Simulation summary

rock-salt NbC [Fm-3m] (-2.4% biaxial strain in the (001) plane, other dimensions held) was studied in PBEsol, where its lowest q = 0 optical phonon frequency ν_opt (minus sign if imaginary) equals 534.5 cm^-1.
Within r2SCAN, nickeline (NiAs) [No. 194] (cell parameters taken from MnAs) is found to have a total magnetic moment per atom of 0.00 μB/atom.
Within PBEsol, LaAlO3 [Imma] (+1.2% biaxial strain in the (001) plane) is found to have a strain energy per atom of 3.771 meV atom⁻¹ and an average in-plane stress (tensile positive) of 4.863 GPa.
Within r2SCAN, ordered SnHf0.5Zr0.5O3 [No. 123] is found to have a cell volume per atom of 14.1 Å³/atom.
Within PBEsol, Zr2HfCN2 [P3m1] (on the lattice of Ti2HfCN2) is found to have a DOS within ~0.2 eV of EF of 0.256 states/eV per atom.
ordered AlP0.5As0.5 [No. 46] was studied in PBE0@PBE, where its computed Eg equals 2.61 eV.
PtRh3CuAl3 [No. 99] was studied in PET-OMat-S (machine-learned potential) (remark: without LO-TO splitting), where its highest phonon wavenumber at q = 0 (without LO–TO splitting) equals 372 cm^-1.
Within PBEsol, C7Sn [No. 8] is found to have a DOS within ~0.2 eV of EF of 0.216 states/eV per atom.
NiAl [No. 164] (cell parameters taken from TiAl) was studied in PBEsol, where its average nearest-neighbor distance equals 2.463 Å and its average of the 12 shortest interatomic distances from the Ni site equals 2.722 Å.
Within WC, B2 MnAu [No. 221] ((111) plane strained biaxially by +3%, remaining dimensions unchanged) is found to have a total magnetic moment per atom of 0.00 μB/atom.
Within PBEsol, Mg2CdCaSe4 [Cm] (+1% biaxial strain in the (001) plane) (remark: doubtful) is found to have a hole conductivity effective mass (directional harmonic mean) of 0.760 m_0.
Within PBE0@PBE, InNbO4 [No. 115] is found to have a computed direct band gap of 5.042 eV.
Within WC, W6HgSiSe6 [No. 174] is found to have a cell volume per atom of 19.0 Å³/atom.
Within PET-OMat-S (machine-learned potential), MgY4ScOs2 [No. 166] is found to have a lowest q = 0 optical phonon frequency ν_opt (minus sign if imaginary) of -59.96 cm^-1.
Within PBE+U, NiVFeO4 [No. 9] is found to have a largest local spin magnetic moment μ_spin of 4.270 μB.
ordered W0.5Mo0.5O3 [No. 85] (biaxial ε∥ = +1.2%, (001) plane) was studied in PET-MAD-S 1.6 (machine-learned potential), where its strain energy per atom equals 1.970 meV atom⁻¹ and its average in-plane stress (tensile positive) equals 1.757 GPa.
Within PBE, GeSi6C7 [No. 160] (+1% [11-20] uniaxial strain) is found to have a hole conductivity effective mass (directional harmonic mean) of 0.596 m_0, a strain energy per atom of 1.449 meV atom⁻¹ and a uniaxial normal stress (compression negative) of 4.302 GPa.
Pt3IrGe2Si2 [No. 6] was studied in PBEsol, where its cell parameter a equals 5.588 Å, its unit-cell edge length b equals 3.627 Å, its unit-cell edge length c equals 6.027 Å, its mass density equals 13.31 g/cc, its average nearest-neighbor distance equals 2.440 Å and its ∠(a, c) of the conventional cell equals 90.31 degrees.
Within PBEsol, ordered Ge0.75Si0.25O2 [No. 10] is found to have a shortest O–neighbor distance in the first coordination shell of 1.802 Å and a longest O–neighbour distance in the first coordination sphere of 1.927 Å.
Within GFN1-xTB (tight binding), ordered Hf0.25Ti0.75O2 [No. 8] (remark: doubtful) is found to have a hole conductivity effective mass (directional harmonic mean) of 3.281 m_0.
Within PET-OMat-S (machine-learned potential), Co2NiPt [I4/mmm] (remark: without LO-TO splitting) is found to have a highest phonon wavenumber at q = 0 (without LO–TO splitting) of 241 cm^-1.
Ga6Se5S [No. 8] was studied in MACE-MPA-0+D3(BJ) (machine-learned potential), where its cell volume per atom equals 24.2 Å³/atom.
Within rVV10, CrPS3 [No. 12] is found to have a total magnetic moment per atom of 0.56 μB/atom.
Within PBE+U, Ba3B2Mn3O12 [No. 189] is found to have a heat of formation of -2.52 eV/atom.
rock-salt SnP [Fm-3m] was studied in LDA, where its heat of formation equals -0.07 eV/atom.
HgZnSiSe2S2 [No. 81] (biaxial ε∥ = +3%, (110) plane) was studied in PBEsol, where its me* equals 0.18 m_0.
Within PBEsol, IrPtGeSi [No. 11] is found to have a shortest Pt–neighbor distance in the first coordination shell of 2.449 Å and a longest Pt–neighbour distance in the first coordination sphere of 2.793 Å.
AgAu2Sn [No. 216] was studied in LDA, where its cell volume per atom equals 18.0 Å³/atom.
PbTiO3 [No. 160] was studied in PBEsol+U, where its cell volume per atom equals 12.3 Å³/atom. Measurements on PbTiO3 (P4mm) find a volume of 12.66 Å³/atom (90 K, diffraction).
Within r2SCAN+rVV10, VCr2AlO6 [No. 146] (biaxial ε∥ = -2%, (0001) plane) (remark: not the ground state) is found to have a largest local spin magnetic moment μ_spin of 2.441 μB.
Within HSE06, SnO2 [No. 227] (cell parameters taken from TiO2) is found to have a computed direct band gap of 5.453 eV. Experiment gives SnO2 (P42/mnm) a band gap of 3.6 eV (n-type).
Within PET-OMAD-S (machine-learned potential), Tl3BrI2 [No. 123] is found to have a cell volume per atom of 33.5 Å³/atom.